First-principles data

Q: What does PBEsol give for an Al_Si center in CoSiZr (P4/nmm, tetragonal) (1 in 8)?
A: The density of states within about 0.4 eV of the Fermi level is 0.758 states/eV per atom.

Q: What does SevenNet-l3i5 (machine-learned potential) give for ordered NaInAs0.25P0.75 (P1, triclinic)?
A: The bulk modulus is 25 GPa.

Task: estimate the PET-OMAD-S (machine-learned potential) result for the SbSc2Te (110) surface (P4/mmm, tetragonal) (11.6 Å film).
Answer: surface energy 0.51 J/m²

Q: What does PET-OMAD-S (machine-learned potential) give for the SbVZr (100) surface (I4/mmm, tetragonal) (8.0 Å film)?
A: The surface energy is 1.57 J/m².

Task: estimate the HSE06 result for the CuHfNi2 (100) surface (I4/mmm, tetragonal) (5.6 Å film).
Answer: work function 4.00 eV

Task: estimate the PBEsol result for PRu2SiSr (I4mm, tetragonal) (remark: without LO-TO splitting).
Answer: highest zone-center phonon 387 cm⁻¹

Q: What does LDA give for the (010) surface of FeAsSe (P21/c) (8.7 Å film)?
A: The work function is 4.76 eV.

Q: What does r²SCAN give for a neutral Ga_P center (site 2 of 2) in AsGa4NP2 (Pm, monoclinic) (32-atom cell, from the pure elements)?
A: The formation energy is 2.50 eV.

Task: estimate the PBEsol result for the (110) surface of Y2RuNi (P4/mmm) (9.5 Å film).
Answer: mean distance to the nearest neighbour 2.753 Å, distance between the film's outermost nuclei 7.248 Å and shortest distance between two atoms 2.701 Å

Task: estimate the revPBE0 result for a S_O center (3-fold site) in orthorhombic copper metagermanate (1 in 18) (remark: not the ground state).
Answer: calculated widest gap near the Fermi level 3.587 eV, calculated gap between filled and empty levels 3.587 eV, net spin moment of the cell 5.996 μB and largest spin moment on one atom 0.763 μB
Experimentally, undoped CuGeO3 (Pmma) has an optical gap of 3.5 eV (roughly, at an unstated temperature, from the absorption edge).

Task: estimate the HSE06 result for a thin (001)-oriented layer of Cu2Y3Zn4 (about 8 Å thick (on the ordered crystal's own axes), with La for the outermost Y).
Answer: work function 3.21 eV

Q: What does PBEsol give for Rh3SiY2 (P63/mmc, hexagonal)?
A: The density of states within about 0.4 eV of the Fermi level is 0.515 states/eV per atom.